Al2YLaO6 (P4/mmm, no. 123), [110], [001] shear strain component = +1.5% | PBE | average nearest-neighbor distance 2.035 angstrom | shortest La–neighbor distance in the first coordination shell 2.667 angstrom | longest center-to-vertex distance in the La coordination polyhedron 2.704 angstrom
cesium hexafluorosilicate (Cs2SiF6) (Fm-3m, no. 225), +2% strain applied along the [111] axis | GW (G₀W₀@PBEsol) | calculated minimum direct band gap 11.06 eV
titanium dioxide (TiO2) (P3221, no. 154) | GFN1-xTB (tight binding) | calculated minimum direct band gap 3.198 eV; vs experiment: TiO2 (anatase, I41/amd): smallest direct gap = 3.98 eV (experiment quoted from earlier work)
α-titanium, (0001)-plane biaxial strain: +0.8% | GFN1-xTB (tight binding) | E_strain 2.564 meV atom⁻¹ | average in-plane normal stress (+ tensile, − compressive) 2.015 GPa
ordered Hf0.5Ti0.5N (P-3m1, no. 164) | PBE | cell volume per atom 11.1 Å³ per atom
ZrSiTe (P4/nmm), +1% biaxial strain in the (100) plane | r2SCAN+rVV10 | lowest optical phonon frequency at Γ (imaginary shown as negative) 70.03 1/cm
ordered Sn0.25Si0.75 (Fmm2, no. 42), (010)-plane biaxial strain: -1.5% | PBE | lowest optical phonon frequency at Γ (imaginary shown as negative) 91.55 1/cm
MoSe2, sheet, on the lattice of MoS2 | PBE | average nearest-neighbor distance 2.518 angstrom | thickness between the outermost atoms 3.443 angstrom | Se-site bond length averaged over the 3 nearest neighbours 2.518 angstrom
ordered Zr0.5Ti0.5O2 (R-3m, no. 166) | PBEsol | calculated bandgap 1.52 eV; vs experiment: Zr0.5Ti0.5O2 (alloy, Pbcn): band gap = 3.65 eV (diffuse reflectance at room temperature)
CrWO6, freestanding sheet, using the WMoO6 cell parameters | PBEsol (remark: doubtful) | electron affinity χ 7.04 eV
AlB2-type hafnium diboride, +3% strain along [0001], no Poisson relaxation | r2SCAN | D(E) averaged from about 0.2 eV below to about 0.2 eV above E_F 0.092 states/eV per atom | E_strain 11.43 meV atom⁻¹ | uniaxial stress σ (positive in tension) 12.93 GPa
Cu2AsCl (P-6m2, no. 187) | PBE+D3(BJ) | cell volume per atom 19.6 Å³ per atom
VOTe (Cmmm, no. 65) | r2SCAN | D(E) averaged from about 0.2 eV below to about 0.2 eV above E_F 0.461 states/eV per atom | spin polarisation of the electronic states near the Fermi level 64.08 % | highest spin magnetic moment among all atomic sites 1.855 μ_B
tungsten disulfide (WS2) (Pnma, no. 62) | PBEsol | cell volume per atom 17.6 Å³ per atom; vs experiment: WS2 (R3m): volume = 17.74 Å³/atom (diffraction)
Ga6P5As (P3m1, no. 156) | LDA | calculated minimum direct band gap 0.786 eV
Al4GeO8 (C2/m, no. 12) | SevenNet-l3i5+D3(BJ) (machine-learned potential) | Hill-averaged shear modulus G_H 95.39 GPa | modulus of elasticity (Hill average) 241.7 GPa | Poisson's ratio (Hill) 0.267 | isotropic aggregate V_P 8.732 km s⁻¹ | speed of sound (shear waves, polycrystal) 4.924 km s⁻¹ | Θ_D (elastic) 756.5 K